Simulation summary

WC predicts that zincblende aluminum monophosphide has a calculated smallest valence-to-conduction band gap at the same k-point of 3.139 eV. When it is measured, the smallest direct gap is 3.63 eV (zincblende, 4 K, optical). r2SCAN predicts that TiNi2Al [Fm-3m] has a volume per atom of 12 Å³ per atom. revPBE predicts that Ca2TeS [P4/mmm] (remark: doubtful: it includes the strain energy of another functional's geometry) has an excess enthalpy over a mechanical mixture of Fm-3m CaS and Fm-3m CaTe of 109.7 meV/atom. PBEsol gives rocksalt sodium fluoride (pressurized to 1.5 GPa) an orientationally averaged effective hole mass (harmonic average) of 2.327 m_0. HSE06@PBE gives wurtzite magnesium selenide a calculated smallest valence-to-conduction band gap at the same k-point of 3.566 eV. Experiment gives MgSe (zincblende, F-43m) a band gap of 4.0 eV. PET-OMAD-S (machine-learned potential) predicts that Al1 N3 Sc1 Y1 [P3m1, trigonal] has an incompressibility of 196 GPa. WC predicts that cristobalite-type boron orthophosphate [I-4, tetragonal] has an effective mass of electrons of 0.86 m_0. PBE0 gives α-magnesium dihydride (+0.5% uniaxial deformation along [110]) a calculated smallest valence-to-conduction band gap at the same k-point of 6.501 eV. PBEsol predicts that fcc niobium dihydride has an electron-phonon coupling constant λ of 0.394 and a mean free path of electrons at 300 K of 7.585 nm. r2SCAN predicts that OsSe2 (osmium diselenide) [P42/mnm, tetragonal] has a volume per atom of 20 Å³ per atom. As measured, OsSe2 (Pa-3) has a volume of 17.52 Å³/atom (diffraction). PBEsol gives LiF (lithium fluoride) (+1% uniaxial deformation along [001]) (remark: doubtful) an effective mass of electrons of 0.88 m_0. LDA predicts that dhcp metallic silver (biaxial ε∥ = -1.5%, (0001) plane) (remark: doubtful) has a strain energy Es of 6.184 meV/atom.